First-principles data

Calculations on rhombohedral UPbSr₂S₆ (space group No. 146) with r2SCAN+rVV10 yield a mean atomic volume of 28 Å³/atom.
When InMgBr3 (Pnma) is measured, the volume is 28.69 Å³/atom (diffraction). Calculations on orthorhombic InMgBr₃ (space group No. 62) with r2SCAN+rVV10 yield a mean atomic volume of 28 Å³/atom.
Calculations on orthorhombic Pd₅Mn₂As (space group No. 55) with r²SCAN yield a mean atomic volume of 15 Å³/atom.
With r²SCAN, we obtain for Mg3Ga3Sn (space group P63/m) a mean atomic volume of 20 Å³/atom.
Experiment gives RhAl2C4O4Cl7 (P-1) a volume of 23.80 Å³/atom (diffraction). Calculations on triclinic RhAl₂C₄O₄Cl₇ (space group No. 2) with r2SCAN+rVV10 yield a mean atomic volume of 22 Å³/atom.
Calculations on monoclinic Zn₃NaCsO₄ (space group No. 8) with r²SCAN yield a mean atomic volume of 14 Å³/atom.
With r2SCAN+rVV10, we obtain for trigonal CeNaRbCl₆ (space group No. 163) a mean atomic volume of 33 Å³/atom.
Calculations on monoclinic Re₂NS₂Cl₁₁ (space group No. 15) with r2SCAN+rVV10 yield a mean atomic volume of 25 Å³/atom.
Calculations on HgGe2S2 (space group R-3m) with r2SCAN+rVV10 yield a mean atomic volume of 23 Å³/atom.
Experimentally, CuLi6B4O10 (P1) has a volume of 9.40 Å³/atom (153 K, diffraction). With r2SCAN+U, we obtain for triclinic CuLi₆B₄O₁₀ (space group No. 1) a mean atomic volume of 9 Å³/atom.
With r²SCAN, we obtain for cubic Sn₁₂Pt₄Y (space group No. 204) a mean atomic volume of 25 Å³/atom.
Calculations on cubic Ni₂LuO₄ (space group No. 227) with r2SCAN+U yield a mean atomic volume of 11 Å³/atom.